Q: What does DFT (LDA) give for Ga2IrLi in Fm-3m?
A: The density of states within about 0.2 eV of the Fermi energy is 0.379 states/eV per atom, the mean carrier speed at the Fermi energy is 8.265 10⁵ m/s, the Hill-averaged shear modulus G_H is 43.57 GPa, the Hill-averaged Young's modulus is 119.2 GPa, the c11 is 167.9 GPa and the c12 is 141.4 GPa.

Task: estimate the PW91 result for Y2C in R-3m (under 3 GPa pressure).
Answer: density of states within about 0.2 eV of the Fermi energy 0.920 states/eV per atom and mean carrier speed at the Fermi energy 2.257 10⁵ m/s

Task: estimate the DFT-PBEsol result for Pt5Ca in P6/mmm.
Answer: density of states within about 0.2 eV of the Fermi energy 0.573 states/eV per atom, ħω_p (directional average) 5.042 eV, intraband plasma frequency ω_p (E ∥ ab) 4.683 eV, unscreened plasma frequency along c 5.692 eV, (ρλ)_avg over directions 11.68 10⁻¹⁶ Ω m² and basal-plane ρλ 14.18 10⁻¹⁶ Ω m²

Task: estimate the DFT-PBEsol result for hcp Lu.
Answer: density of states within about 0.2 eV of the Fermi energy 1.638 states/eV per atom, mean carrier speed at the Fermi energy 3.048 10⁵ m/s, Hill-averaged shear modulus G_H 35.40 GPa, Hill-averaged Young's modulus 86.02 GPa, c11 99.35 GPa and c12 30.09 GPa
When it is measured, the shear modulus is 27.2 GPa (hcp), the Young's modulus is 68.4 GPa (hcp), the C11 is 86.2 GPa (295 K, measured values compiled by Hearmon) and the C12 is 32 GPa (single crystal).

Task: estimate the DFT-PBE result for A15 V3Si in Pm-3n (under 12 GPa pressure).
Answer: density of states within about 0.2 eV of the Fermi energy 1.474 states/eV per atom

Task: estimate the DFT-PBE result for hcp Re in P63/mmc.
Answer: density of states within about 0.2 eV of the Fermi energy 0.810 states/eV per atom and mean carrier speed at the Fermi energy 4.960 10⁵ m/s

Task: estimate the DFT-PBE result for NbRu2Al in P4/mmm.
Answer: density of states within about 0.2 eV of the Fermi energy 0.301 states/eV per atom and mean carrier speed at the Fermi energy 4.587 10⁵ m/s

Task: estimate the DFT (r2SCAN) result for TiHf2N3 in P-3m1.
Answer: density of states within about 0.2 eV of the Fermi energy 0.329 states/eV per atom

Q: What does DFT-PBEsol give for MoTi2CN2 in P3m1?
A: The density of states within about 0.2 eV of the Fermi energy is 0.461 states/eV per atom, the Hill-averaged shear modulus G_H is 185.2 GPa, the Hill-averaged Young's modulus is 463.0 GPa, the c11 is 551.5 GPa, the c12 is 158.3 GPa and the c13 is 214.1 GPa.

Task: estimate the DFT-PBEsol result for AlRh in P3m1.
Answer: density of states within about 0.2 eV of the Fermi energy 0.693 states/eV per atom, mean carrier speed at the Fermi energy 4.730 10⁵ m/s, ħω_p (directional average) 5.995 eV, intraband plasma frequency ω_p (E ∥ ab) 6.831 eV, unscreened plasma frequency along c 3.807 eV and (ρλ)_avg over directions 7.682 10⁻¹⁶ Ω m²

Q: What does optB86b-vdW give for Ir (biaxially strained by +1.5% in the (001) plane)?
A: The density of states within about 0.2 eV of the Fermi energy is 0.974 states/eV per atom, the mean carrier speed at the Fermi energy is 7.530 10⁵ m/s, the ħω_p (directional average) is 10.30 eV, the intraband plasma frequency ω_p (E ∥ ab) is 10.36 eV, the unscreened plasma frequency along c is 10.18 eV and the (ρλ)_avg over directions is 3.759 10⁻¹⁶ Ω m².
When Ir (Fm-3m) is measured, the product of resistivity and mean free path is 3.8 10⁻¹⁶ Ω m² (film, 295 K, by Fuchs' model, Fuchs-Sondheimer fit of resistivity against thickness).

Task: estimate the DFT-PBEsol result for β1-Cu3Al in Fm-3m (+2.4% biaxial strain in the (001) plane).
Answer: density of states within about 0.2 eV of the Fermi energy 0.266 states/eV per atom, mean carrier speed at the Fermi energy 11.74 10⁵ m/s, ħω_p (directional average) 9.107 eV, intraband plasma frequency ω_p (E ∥ ab) 9.142 eV, unscreened plasma frequency along c 9.038 eV and (ρλ)_avg over directions 7.111 10⁻¹⁶ Ω m²